| Compound | Space group | System | Functional | Remark | Theoretical band gap Eg [eV] | experiment |
|---|---|---|---|---|---|---|
| MgZn6Te7 | R3m | +1.5% biaxial strain in the (11-20) plane | hybrid DFT (HSE06) | - | 2.08 | - |
| Ag2CdGeSeTe3 | Aem2 | Cm order with 42% unlike pairs | hybrid DFT (HSE06) | - | 0.54 | - |
| MgCdSn4O6 | Pm | - | GAM | - | 0.25 | - |
| Sc2O3 | Pbca | - | DFT (LDA) | - | 3.78 | Sc2O3 (Ia-3): band gap = 6.0 eV (approximate) |
| TaI5 | P-1 | at 6 GPa | HSE06+D3(BJ) | - | 1.02 | - |
| Cs2SiF6 | Fm-3m | -1% biaxial strain in the (111) plane | evGW0@PBEsol | - | 11.50 | - |
| ScAlSb2 | P63mc | - | HSE06+D3(BJ) | - | 0.30 | - |
| SnHfMoS6 | P3m1 | - | OFR2 | - | 0.00 | - |
| Au8Al | C2/m | - | DFT (LDA) | - | 0.00 | - |
| ordered Hg0.2Cd0.8Te | Cm | on the lattice of HgZn4Te5 | DFT-PBEsol | - | 0.61 | unstrained Hg0.2Cd0.8Te (alloy, F-43m): band gap = 1.05 eV (300 K, optical transmission) |
| Y4SnAsS2 | P2/m | - | hybrid DFT (HSE06) | - | 0.00 | - |
| KLiZn3O4 | Cm | - | r²SCANh | - | 3.03 | - |
| SnSSe | Pm | - | DFT (r2SCAN) | - | 0.94 | SnSSe (alloy, P-3m1): band gap = 1.59 eV (nanostructure, diffuse reflectance) |
| HRhS2 | Pmn21 | +1.6% biaxial strain in the (010) plane, other dimensions held | sX-LDA | doubtful: the k-points may have missed a band edge, or a crossing of bands | 1.34 | - |
| cubic perovskite AgZnF3 | - | - | hybrid DFT (HSE06) | - | 3.74 | - |
| Ag4CuAuNb2Te8 | I-4m2 | at 1.5 GPa | hybrid DFT (HSE06) | - | 1.66 | - |
| Ca6MoWO12 | R-3 | +1% uniaxial strain along [11-20] | r²SCAN0 | - | 5.15 | - |
| Ca2CrTaO6 | C2/m | - | hybrid DFT (HSE06) | - | 3.85 | - |
| Ag8In2SnPbSb4 | Cmmm | - | hybrid DFT (HSE06) | - | 0.00 | - |
| NiTe2 | P63/mmc | - | PBEsol+DMFT | - | 0.00 | NiTe2 (P-3m1): band gap = 0 eV (a metal, no gap) |
| RbYbSe2 | R-3m | +1% biaxial strain in the (0001) plane | CAM-B3LYP | 4f levels left out | 5.72 | - |
| ordered Mg0.5Cd0.5Se0.25Te0.75 | Amm2 | - | hybrid DFT (HSE06) | - | 2.04 | - |
| HfV2WO10 | P4 | at 10 GPa | r²SCANh | - | 2.07 | - |
| YRhH6 | R-3m | - | hybrid DFT (HSE06) | - | 1.91 | - |
| Ba2SrIn2As4 | C2/m | +0.8% biaxial strain in the (001) plane | Hartree-Fock | - | 5.68 | - |
| Sn4AtI7 | Cm | on the lattice of Pb4AtI7 | HSE12 | - | 2.52 | - |
| N-Nb2O5 | - | -1% biaxial strain in the (001) plane | DFT (r2SCAN) | - | 2.22 | Nb2O5 (phase not stated): band gap = 3.4 eV (n-type) |
| V2TaIr9 | P4/mmm | - | PBEsol+DMFT | - | 0.00 | - |
| Ag3Sn2 | C2/m | - | HSE12s | - | 0.00 | - |
| NbW2MoTe8 | P3m1 | - | DFT (r2SCAN) | - | 0.00 | - |
| NaAgGa2S4 | I-42m | - | HSE12s | - | 2.51 | - |
| In2Tl2Al3Sb7 | R3m | - | hybrid DFT (HSE06) | - | 0.00 | - |